DFT results

We ran PBE+U on orthorhombic ZnMn2Ti2O8 (Cmce) and found that its lattice constant a is 6.273 Å, its lattice constant b is 11.81 Å and its lattice constant c is 8.277 Å.
When tetragonal scandium niobate (P-4m2) is calculated with PET-OMat-S (machine-learned potential), the volume is 11.0 Å³ per atom.
We ran rSCAN on cubic Rb2ScAgBr6 (Fm-3m) and found that its mean electron mass is 0.52 electron masses.
When monoclinic PbGeO2 (Cm) is calculated with rev-vdW-DF2, the mean electron mass is 0.50 electron masses.
When low cristobalite (silica) is calculated with HSEsol, the computed smallest direct gap is 7.310 eV. As measured, SiO2 (P42/mnm) has an optical gap of 8.75 eV (single crystal, 290 K, optical absorption threshold).
When PtBi2 (P31m) (-3% biaxial strain in the (0001) plane) is calculated with PET-OMat-S (machine-learned potential), the volume is 26.9 Å³ per atom. In experiments on unstrained PtBi2 (Pa-3), the volume is 25.09 Å³/atom (diffraction).
We ran PBE+D3(BJ) on hexagonal NbMoS2Se2 (P-6m2) (+3% equibiaxial strain in (0001), other strain components zero) and found that its mean distance to the nearest neighbour is 2.519 Å, its shortest distance from S to its first shell of neighbours is 2.488 Å and its longest distance from S to its first shell of neighbours is 2.488 Å.
When tetragonal ordered InP0.5Sb0.5 (P-4m2) (ordered P-4m2 structure with 67% unlike-atom pairs) is calculated with PET-OMAD-S (machine-learned potential), the energy relative to the Pmm2 order is 2.639 meV/atom.
When cubic NaBi2 (Fd-3m) is calculated with TPSS, the volume is 34.6 Å³ per atom.
When hexagonal Ru3Rh (P-6m2) (biaxial ε∥ = -0.5%, (0001) plane) is calculated with PET-MAD-S 1.6 (machine-learned potential), the lowest optical phonon at the zone centre (negative if imaginary) is 116.3 cm⁻¹.
When hexagonal zinc selenide (+3% equibiaxial strain in (0001), other strain components zero) is calculated with PBEsol, the energy relative to the unstrained cell is 17.28 meV/atom and the mean in-plane stress, positive in tension is 4.031 GPa.
We ran r2SCAN on cubic LiIrAl2 (Fm-3m) (with the lattice vectors of LiIrGa2) (remark: without LO-TO splitting) and found that its top optical phonon is 448 cm⁻¹.
When monoclinic Mo3ReS4Te4 (Pm) (+2.4% equibiaxial strain in (001), other strain components zero) is calculated with rev-vdW-DF2, the computed band gap is 0.00 eV.
We ran PBE on trigonal CoNiAs2 (P-3m1) (-2.4% uniaxial deformation along [11-20]) and found that its lattice constant a is 3.619 Å, its lattice constant c is 5.042 Å, its density is 7.912 g/cm³, its mean distance to the nearest neighbour is 2.409 Å, its shortest distance from Ni to its first shell of neighbours is 2.446 Å and its longest distance from Ni to its first shell of neighbours is 2.521 Å.
When trigonal Au2In6Sn (P-3m1) (ordered P3m1 structure with 17% unlike-atom pairs) is calculated with PBE (remark: doubtful: it includes the strain energy of another functional's geometry), the energy of formation is -0.11 eV per atom.
We ran PBEsol on Ti2TaVC4 (C2/m) (-1.5% biaxial strain in the (001) plane) and found that its longest distance from Ti to its first shell of neighbours is 2.200 Å and its strain normal to the (001) plane is 0.800 %.